First-principles data

* cubic TaMo [Fd-3m]: GGA-PBEsol volume 16.4 A^3/atom
* tetragonal Y<sub>3</sub>OsZn<sub>2</sub> [P4/mmm]: HSE mean density of states in a window of roughly ±0.2 eV centred on E<sub>F</sub> 0.613 states/eV per atom, G<sub>H</sub> 45.19 GPa, Young's modulus (Voigt–Reuss–Hill average) 113.4 GPa, stiffness matrix element C11 150.1 GPa, stiffness matrix element C12 45.84 GPa, stiffness matrix element C13 54.25 GPa
* MgNiP [I4/mmm]: HSE mean density of states in a window of roughly ±0.2 eV centred on E<sub>F</sub> 0.176 states/eV per atom
* tetragonal YCuOSe [P4/nmm]: MACE-MPA-0 (machine-learned potential) lowest zone-centre optic mode frequency (negative when imaginary) 33.16 cm⁻¹
* tetragonal MgGa<sub>2</sub>SiN<sub>4</sub> [I-42m], at 9 GPa: GW (G0W0@r2SCAN) computed electronic band gap 4.91 eV
* rock-salt CdS [Fm-3m], +1% uniaxial strain along [111], other dimensions held: GGA-PBEsol (remark: doubtful: the gap is so narrow that the bands may be crossed or inverted) computed minimum vertical band gap 1.699 eV [observed: unstrained CdS (P63mc): band gap 2.58 eV (at 1.3 K)]
* LiTiRhPb [F-43m]: AM05 volume 15.7 A^3/atom
* tetragonal CsAgPo [P4/nmm], +2% biaxial strain in the (001) plane: HSE lowest zone-centre optic mode frequency (negative when imaginary) 24.90 cm⁻¹
* trigonal BaMgPd<sub>2</sub>Zn<sub>2</sub> [P-3m1], -0.5% biaxial strain in the (11-20) plane: HSE mean density of states in a window of roughly ±0.2 eV centred on E<sub>F</sub> 0.332 states/eV per atom, energy relative to the unstrained structure 0.193 meV per atom, average in-plane stress (tensile positive) -0.367 GPa
* orthorhombic Ag<sub>4</sub>Al<sub>3</sub> [Immm]: r²SCAN (remark: without LO-TO splitting) highest Γ-point phonon frequency 286 cm⁻¹
* Ca3SbBrCl2 [P4/mmm]: r²SCAN (remark: doubtful) birefringence Δn (n<sub>e</sub> − n<sub>o</sub>) -0.046
* tetragonal AcZn<sub>2</sub>PN<sub>4</sub> [I-42m], +2.25% biaxial strain in the (100) plane, other dimensions held: r²SCAN (remark: without LO-TO splitting) highest Γ-point phonon frequency 821 cm⁻¹
* tetragonal GeSi [P4/nmm], on the lattice of PdSi: GGA-PBEsol mean distance to the closest neighbouring atom 2.467 Å, mean Ge-site bond distance (CN = 6) 2.481 Å
* tetragonal Y<sub>3</sub>Fe<sub>2</sub>Mg [P4/mmm]: HSE (remark: doubtful: it relaxed to a cell whose proportions differ from the given one's by over 8%) E<sub>form</sub> -0.03 eV/atom
* tetragonal Y<sub>2</sub>NbVO<sub>8</sub> [I-4m2]: LDA volume 13.4 A^3/atom
* tetragonal BaLaIr<sub>2</sub>Ge<sub>2</sub> [P4mm]: r2SCAN+SOC mean density of states in a window of roughly ±0.2 eV centred on E<sub>F</sub> 0.591 states/eV per atom